Crystal & Symmetry & Functional & Mean atomic volume [Å³/atom] & experimental value \\
\hline
In$_{2}$Ga$_{2}$S$_{3}$Te & #8 & PBE+D3(BJ) & 26.7 & - \\
ZnSiTe$_{3}$ & #160 & rev-vdW-DF2 & 25.5 & - \\
Al$_{6}$As$_{2}$PSb$_{3}$ & #8 & CHGNet 0.3.0 (machine-learned potential) & 25.7 & - \\
Ba$_{2}$SrPbTi$_{4}$O$_{12}$ & #8 & DFT (PBEsol) & 12.4 & - \\
Ga4AlP4Sb & Cm & DFT (PBEsol) & 21.7 & - \\
Sc$_{2}$Hf$_{2}$CuAg$_{3}$ & #107 & PET-OMat-S (machine-learned potential) & 19.4 & - \\
ordered Si$_{0.625}$Ge$_{0.375}$ & #215 & SCAN & 21.0 & - \\
InAl4 & I4/mmm & DFT (PBE) & 18.7 & - \\
ordered Sc$_{0.6}$Al$_{0.4}$N & #71 & PET-MAD-S 1.6 (machine-learned potential) & 10.1 & - \\
nickel monosilicide (NiSi) & #59 & DFT (PBEsol) & 11.4 & NiSi (Pnma): volume 12.10 Å³/atom (diffraction) \\
FeCo$_{4}$ & #12 & MEAM (force field) & 11.3 & - \\
Ca$_{3}$Ag$_{3}$As$_{2}$P & #174 & DFT (r2SCAN) & 20.9 & - \\
bismuth telluroiodide (BiTeI) & #156 & r²SCAN+D3(BJ) & 38.6 & - \\
Fe3Ni2 & C2/m & EAM (force field) & 11.6 & - \\
PbSn$_{4}$ & #119 & PET-MAD-S 1.6 (machine-learned potential) & 36.8 & - \\
PtNi$_{6}$ & #12 & MEAM (force field) & 11.6 & - \\
InAlO$_{3}$ & #155 & DFT (PBE) & 10.9 & - \\
Sc$_{6}$VTe$_{2}$ & #189 & DFT (r2SCAN) & 22.8 & - \\
TiMoSi$_{4}$ & #13 & DFT (PBEsol) & 13.5 & - \\
Mg$_{2}$ZnCdCl$_{8}$ & #2 & DFT (LDA) & 21.3 & - \\
TiVSi4 & F222 & DFT (PBE) & 13.5 & - \\
hexagonal gallium telluride & #194 & PBE+D3(BJ) & 29.9 & GaTe (C2/m): volume 29.94 Å³/atom (diffraction) \\
In$_{4}$Te$_{2}$SeS & #8 & MACE-MPA-0+D3(BJ) (machine-learned potential) & 31.8 & - \\
α-tin monoxide & - & PBE+D3(BJ) & 17.5 & volume 17.48 Å³/atom (diffraction) \\
beryllium aluminate (BeAl$_{2}$O$_{4}$) & #11 & DFT (PBE) & 10.6 & BeAl2O4 (Pnma): volume 8.12 Å³/atom (298 K, diffraction) \\
TiZrSnSiO$_{8}$ & #2 & DFT (PBE) & 11.0 & - \\
HfTiN & #65 & DFT (PBEsol) & 13.5 & - \\
HgZn7Se7S & Pm & DFT (PBE) & 24.0 & - \\
rock salt aluminum nitride & - & DFT (PBE) & 8.4 & AlN (P63mc): volume 10.43 Å³/atom (diffraction) \\
WZrSi2 & Pmc21 & PET-OMAD-S (machine-learned potential) & 15.4 & - \\
vacancy-ordered double perovskite cesium tin(IV) chloride & - & DFT (PBEsol) & 30.7 & volume 30.77 Å³/atom (diffraction) \\
wurtzite boron phosphide & - & DFT (PBE) & 11.7 & BP (F-43m): volume 11.68 Å³/atom (diffraction) \\